Calculated properties

PtS (space group P4_2/mmc), -2.4% (110) biaxial strain, out-of-plane dimension fixed; HSE; calculated E_g^dir: 1.980 eV; strain energy E_s: 26.13 meV atom⁻¹; avg. in-plane stress (+ = tension): -9.906 GPa [experiment: unstrained PtS (P42/mmc): band gap = 0.64 eV (thermal gap)]
2H-Si, (11-20) biaxial strain, ε = -2%; SCC-DFTB (tight binding) (remark: without LO-TO splitting); highest Γ-point phonon frequency: 515 1/cm [experiment: unstrained Si (4-layer polytype, P63/mmc): highest zone-centre phonon = 516 cm⁻¹ (powder, Raman at room temperature)]
TeBr3 (space group Cm), at 1 GPa; r2SCAN+D3(BJ) (remark: without LO-TO splitting); highest Γ-point phonon frequency: 229 1/cm
SrClI (space group Pnma); SCAN0; calculated energy band gap: 5.80 eV
YFrO2 (space group P6_3/mmc); GGA-PBEsol; volume: 18.7 Å³/atom
SnTiO4 (space group I4_1/amd), lattice parameters set to HfSnO4 values; HSE; mean nearest-neighbour (NN) spacing: 1.867 Å; mean bond length between the Ti site and its 8 nearest neighbours: 2.640 Å
antifluorite Li2Te (space group Fm-3m), (001) biaxial strain, ε = -1.5%; HSE; lowest Γ-point phonon frequency excluding acoustic modes (imaginary reported as negative): 260.9 1/cm
Pb2La2SO3Cl2 (space group Pm); SevenNet-0+D3(BJ) (machine-learned potential) (remark: doubtful: the cell and its end members may not have kept one structure); ΔE_mix vs. P21/m LaPbO2Cl and P21/m LaPbS2Cl: 73.52 meV atom⁻¹
Ba3P2O2Te6 (space group P-3m1); GGA-PBEsol; elastic constant C44: 7.20 GPa; isotropic Poisson ratio (VRH): 0.403
Bi2GeO5 (space group Cmc2_1), (001) biaxial strain, ε = +1%; r²SCAN; volume: 14.9 Å³/atom [experiment: unstrained Bi2GeO5 (Cmc21): volume = 14.46 Å³/atom (diffraction)]
LiNbO3-type TaLiO3, +1.6% (10-10) biaxial strain, out-of-plane dimension fixed; HSE; calculated energy band gap: 5.30 eV [experiment: unstrained TaLiO3 (R3c): band gap = 4.7 eV]
NbS2 (space group P63/mmc); rVV10; volume: 19.7 Å³/atom
AlGa3Sb3P (space group R3m); PET-OMat-S (machine-learned potential); formation energy from the elements: -0.18 eV per atom
Fe3Pd2 (space group I4/mmm); LDA; N(E) within ~0.4 eV of E_F: 1.029 states/eV per atom; spin polarization around the Fermi energy: -10.34 %; max. atomic spin moment m_s: 2.664 Bohr magnetons
Pt2SnSe6 (space group C2/m); rVV10 (remark: doubtful: the gap is so narrow that the bands may be inverted); hole effective mass (harmonic mean over directions): 0.307 m0
WTiHf (space group Imma); PET-OMat-S (machine-learned potential); arithmetic mean of the Voigt and Reuss shear moduli: 36.38 GPa; Young's modulus E in the Hill approximation: 100.7 GPa; isotropic Poisson ratio (VRH): 0.384; v_L (polycrystal): 3.954 km s⁻¹; polycrystalline transverse sound velocity: 1.715 km s⁻¹; Θ_D (elastic): 218.6 K
Ni2TaB2 (space group I4/mmm), lattice parameters set to HfNi2B2 values; HSE12+SOC; N(E) within ~0.2 eV of E_F: 0.381 states/eV per atom
RbLiCdS2 (space group P3m1); GGA-PBEsol; lowest Γ-point phonon frequency excluding acoustic modes (imaginary reported as negative): 64.89 1/cm; average electronic part of the relative permittivity: 4.674; orientationally averaged refractive index in the long-wavelength limit: 2.162
Al2Ni3Ti (space group P4/mmm); PBEsol+SOC; N(E) within ~0.2 eV of E_F: 0.822 states/eV per atom
Ca4Si2Se7S (space group Pm), +1.6% (100) biaxial strain, out-of-plane dimension fixed; GGA-PBEsol; calculated energy band gap: 2.34 eV
AuRbF6 (space group R-3m); HSE; elastic constant C13: 6.41 GPa; elastic constant C33: 26.82 GPa; elastic constant C44: 4.18 GPa; isotropic Poisson ratio (VRH): 0.312; v_L (polycrystal): 2.091 km s⁻¹; polycrystalline transverse sound velocity: 1.094 km s⁻¹
Au2MoMg (space group P4/mmm); WC; N(E) within ~0.2 eV of E_F: 0.504 states/eV per atom; ⟨v_F⟩: 5.588 10⁵ m/s
Ag3As11 (space group Cm), (001) biaxial strain, ε = +1%; GGA-PBEsol (remark: without LO-TO splitting); highest Γ-point phonon frequency: 267 1/cm
Rb2ThPbS4 (space group P2/m); MS0; formation energy from the elements: -1.50 eV per atom
Sn2CdZnSb4 (space group I-4); PET-OMat-S (machine-learned potential); elastic constant C44: 23.36 GPa; isotropic Poisson ratio (VRH): 0.310; v_L (polycrystal): 3.260 km s⁻¹; polycrystalline transverse sound velocity: 1.711 km s⁻¹; Θ_D (elastic): 174.9 K
A15 AuTa3 (space group Pm-3n), (001) biaxial strain, ε = -0.5%; r2SCAN+SOC; volume: 17.5 Å³/atom [experiment: unstrained AuTa3 (Pm-3n): volume = 17.78 Å³/atom (diffraction)]
CuAgBaSi (space group R3m); GGA-PBEsol; N(E) within ~0.2 eV of E_F: 0.431 states/eV per atom; ⟨v_F⟩: 5.814 10⁵ m/s; arithmetic mean of the Voigt and Reuss shear moduli: 25.24 GPa; Young's modulus E in the Hill approximation: 66.03 GPa; elastic constant C11: 115.7 GPa; elastic constant C12: 42.11 GPa
K3Lu3Se4S2 (space group C2/m); GGA-PBEsol; formation energy from the elements: -1.73 eV per atom
Ga7InSe6S2 (space group P3m1), +1% uniaxial deformation along [11-20]; LDA; calculated energy band gap: 0.62 eV
PbMgSSe (space group C2/m); GGA-PBEsol; B_0: 62 GPa
SrCu2Se2 (space group P-3m1); HSE; formation energy from the elements: -1.05 eV per atom
Pd2MgAs (space group Fm-3m); HSE (remark: doubtful: it includes the strain energy of another functional's geometry); formation energy from the elements: -0.67 eV per atom